DFT results

Formula & Space group & Theory & Remark & Calculated Eg [eV] & experiment \\
\hline
Ag₃SiCl₂F₆ & #12 & DFT-HSE06 & - & 0.00 & - \\
Zr₂CAs & #194 & DFT-r2SCAN & - & 0.00 & - \\
cesium lanthanum promethium sulfide Cs₃LaPm₂S₆ & #12 & DFT-HSE06 & 4f levels left out & 3.11 & - \\
CsRbB2Cl8 & P-3 & r2SCAN+rVV10 & - & 6.46 & - \\
K₂MoO₃(C₂O₄)·H₂O & #14 & DFT-HSE06 & - & 4.47 & - \\
SrAg₂GeS₄ & #31 & DFT-HSE06 & - & 2.33 & SrAg2GeS4 (tetragonal Ag2BaGeS4 type, I-42m): band gap 1.73 eV (powder, diffuse reflectance) \\
Ba₄GeP₄ & #137 & DFT-HSE06 & - & 0.98 & - \\
K₃TmSi₂O₇ & #193 & DFT-HSE06 & 4f levels left out & 5.40 & - \\
EuTc(PO4)2 & C2/m & DFT-HSE06 & - & 0.00 & - \\
silver iridium vanadium oxide AgIrVO₆ & #163 & DFT-HSE06 & - & 0.41 & - \\
La3Ga3Al2SnO14 & P321 & DFT-HSE06 & - & 5.54 & - \\
Ba2TeSe3 & Immm & DFT-HSE06 & - & 0.00 & - \\
LaSc₂MgCu₄ intermetallic & #166 & DFT-r2SCAN & - & 0.00 & - \\
thallium lanthanum indium chloride TlLaIn₂Cl₆ & #146 & r2SCAN+rVV10 & - & 3.21 & - \\
RbRuTeO₆ & #149 & DFT-HSE06 & - & 2.34 & - \\
Ba₆As₃S & #14 & DFT-HSE06 & - & 0.00 & - \\
MgGa2SiAs4 & I-42m & GW (G0W0@r2SCAN) & - & 1.72 & - \\
WFe₄Pd intermetallic & #216 & DFT-HSE06 & - & 0.00 & - \\
C4H12Br4PtS2 & P21/c & DFT-HSE06 & - & 2.79 & - \\
sodium iron oxide NaFe₂O₃ & #11 & DFT-HSE06 & - & 1.20 & - \\
AgBiGeTe₃ & #11 & r2SCAN+rVV10 & - & 0.00 & - \\
Cs2(C6HO4Cl2)2(C6H2O4Cl2)·6H2O & P-1 & DFT-HSE06 & - & 2.04 & - \\
Al₂Te₂IBr & #8 & DFT-HSE06 & - & 2.62 & - \\
KMg₄Bi₃ intermetallic & #123 & DFT-HSE06 & - & 0.81 & - \\